Computed values

Ca2TlNaBr6 (No. 146) by r2SCAN+rVV10 -> electron DOS mass m_de 0.84 m0, conduction band effective density of states N_c at room temperature 1.9e+19 cm^-3, energy of the next conduction band above the lowest one 1.09 eV, hole effective mass 3.7 m0, valence-band density-of-states effective mass 5.8 m0, N_v at room temperature 3.5e+20 cm^-3
Y4CuGe8 (Pmm2) by r²SCAN -> real part of the dielectric function at 633 nm -1.5, imaginary relative permittivity (2nk) at 633 nm 18
CaPt2Ga (R-3m) by r²SCAN -> average net Bader charge per Ca atom 1.42 e, average net Bader charge per Pt atom -0.98 e, average net Bader charge per Ga atom 0.54 e
La4GaTe2Se (P2/m) by r2SCAN+rVV10 -> density of states at the Fermi energy 0.50 per eV per atom
MgLa2GeO6 (No. 148) by r2SCAN shifted to the HSE06 gap -> direct absorption edge (α = 1 μm⁻¹) 6.26 eV, calculated optical absorption onset relative to E_g 0.26 eV, direct absorption edge (α = 10 μm⁻¹) 6.37 eV, α_direct at λ = 589 nm 0.00 per μm, ideal solar cell efficiency for a 0.5 μm thick absorber with direct absorption only 0.0 %
CrZnBi2O6 (No. 8) by r2SCAN+U -> K/G 2.23, longitudinal sound velocity v_L 4.28 km/s, sound velocity v_T (shear mode) 2.27 km/s, mean sound speed 2.53 km/s, Θ_D 322 K, minimal lattice thermal conductivity (k_min) 0.89 W/(m·K)
Ga2Ca6O (No. 14) by r²SCAN -> minimum calcium–oxygen bond distance d_min 2.40 angstrom, minimum calcium–gallium bond distance d_min 3.03 angstrom
Al12Ir6Ca (No. 166) by r²SCAN -> minimum iridium–aluminum bond distance d_min 2.48 angstrom, minimum calcium–aluminum bond distance d_min 3.28 angstrom
YBO2Te (No. 36) by r²SCAN -> minimum boron–oxygen bond distance d_min 1.32 angstrom, minimum yttrium–oxygen bond distance d_min 2.29 angstrom, minimum yttrium–tellurium bond distance d_min 3.05 angstrom
HoTe3 (No. 63) by r2SCAN+rVV10 -> average volume per atom 29.6 Å³ per atom [lab value: volume = 29.07 Å³/atom (300 K, diffraction)]
C10H11BrO2 (No. 4) by r2SCAN+rVV10 -> principal EFG component V_zz at the Br site 73.1 ×10²¹ V/m², Br-site field-gradient asymmetry parameter 0.29, Br NQCC (absolute value) 545 MHz, maximum bromine nuclear quadrupole resonance (NQR) frequency 276 MHz
La6Ge3N2 (No. 139) by r²SCAN -> density of states at the Fermi energy 0.20 per eV per atom